Computed values

- rock-salt ZrN (Fm-3m), +2% biaxial strain in the (001) plane: PET-MAD-S 1.6 (machine-learned potential) V/N 12.6 Å3/atom; vs experiment: unstrained ZrN (Fm-3m): volume = 11.99 Å³/atom (diffraction)
- MgYAuPb intermetallic (F-43m): PET-OMat-S (machine-learned potential) V/N 23.7 Å3/atom
- ordered Cd0.25Mg0.75O (P-4m2): r2SCAN (remark: doubtful) V/N 12.9 Å3/atom
- titanium vanadium oxide (TiVO4) (I-4m2): vdW-DF V/N 11.6 Å3/atom
- MgGeO2 (C2/m): rev-vdW-DF2 V/N 12.2 Å3/atom
- Ga3N2As (I-4m2): SevenNet-l3i5 (machine-learned potential) (remark: doubtful: it relaxed to a cell whose proportions differ from the given one's by over 8%) V/N 14.7 Å3/atom
- ordered Ge0.375Si0.625 (Amm2): GFN1-xTB (tight binding) V/N 22.8 Å3/atom
- ordered Hg0.5Zn0.5S0.75Se0.25 (P3m1): SevenNet-l3i5 (machine-learned potential) V/N 24.4 Å3/atom
- Ru7Ni3 (Amm2), -1.6% biaxial strain in the (100) plane: r2SCAN V/N 12.4 Å3/atom
- ordered Hf0.6Zr0.4O2 (R-3m), under 16 GPa: PBEsol V/N 10.1 Å3/atom
- yttrium indium nitride (YIn5N6) (P-3m1): PET-OMat-S+D3(BJ) (machine-learned potential) V/N 13.0 Å3/atom
- In3P2As (P3m1), (0001) in-plane biaxial strain of -1.5%: SevenNet-l3i5 (machine-learned potential) V/N 26.9 Å3/atom
- lithium platinum iron fluoride (LiPtFeF6) (P-31c): PBE+U V/N 12.3 Å3/atom
- YAlO3 (R-3), +1% biaxial strain in the (0001) plane: PET-OMAD-S (machine-learned potential) V/N 11.4 Å3/atom; vs experiment: unstrained YAlO3 (P63/mmc): volume = 12.34 Å³/atom (diffraction)
- ordered RbCl0.75Br0.25 (Pmmm): PBE V/N 33.4 Å3/atom
- α-Ge3N4, -1.5% [1-100] uniaxial strain: PET-OMAD-S (machine-learned potential) V/N 12.4 Å3/atom
- Zr2NbCN2 (Pm): PBEsol V/N 12.5 Å3/atom
- ordered In0.5Al0.5N (I-42d), (001) in-plane biaxial strain of +3.6%: PBEsol V/N 13.0 Å3/atom
- CoCuAl2 (Cmme), +3% biaxial strain in the (001) plane: EAM (force field) (remark: doubtful: it relaxed to a cell whose proportions differ from the given one's by over 8%) V/N 14.7 Å3/atom
- YAl3Ga2N6 (P3m1): MACE-MPA-0 (machine-learned potential) V/N 9.8 Å3/atom
- rock-salt LiI: r2SCAN V/N 27.4 Å3/atom; vs experiment: volume = 27.00 Å³/atom (diffraction)
- ordered WS1.5Se0.5 (Pmc21): MACE-MPA-0+D3(BJ) (machine-learned potential) V/N 18.5 Å3/atom
- Ga3N2P (P3m1): PBEsol V/N 14.0 Å3/atom
- rutile SnO2 (P42/mnm): rigid-ion Morse (force field) V/N 12.0 Å3/atom; vs experiment: volume = 11.91 Å³/atom (diffraction)
- ordered BaZr0.5Ti0.5O3 (P4mm), (001) in-plane biaxial strain of -1.5%: rigid-ion Morse (force field) (remark: doubtful) V/N 13.5 Å3/atom
- TiSiO4 (F-43m), under 1.5 GPa: rigid-ion Morse (force field) V/N 19.8 Å3/atom
- ordered Cd0.75Zn0.25Se0.5Te0.5 (P3m1): Stillinger-Weber (force field) V/N 29.3 Å3/atom
- MoReS3Se (Pmm2): rev-vdW-DF2 V/N 18.2 Å3/atom
- NaAgO (F-43m): PBEsol V/N 14.5 Å3/atom; vs experiment: NaAgO (I-4m2): volume = 17.37 Å³/atom (diffraction)
- wurtzite HgTe, under 0.5 GPa: r2SCAN V/N 35.2 Å3/atom; vs experiment: HgTe (F-43m) at ambient pressure: volume = 33.70 Å³/atom (diffraction)
- ordered Cd0.5Hg0.25Zn0.25S (P3m1): PBE+D3(BJ) V/N 24.1 Å3/atom
- chalcopyrite CdSnSb2, (001) in-plane biaxial strain of +1.5%: PBE+D3(BJ) V/N 35.0 Å3/atom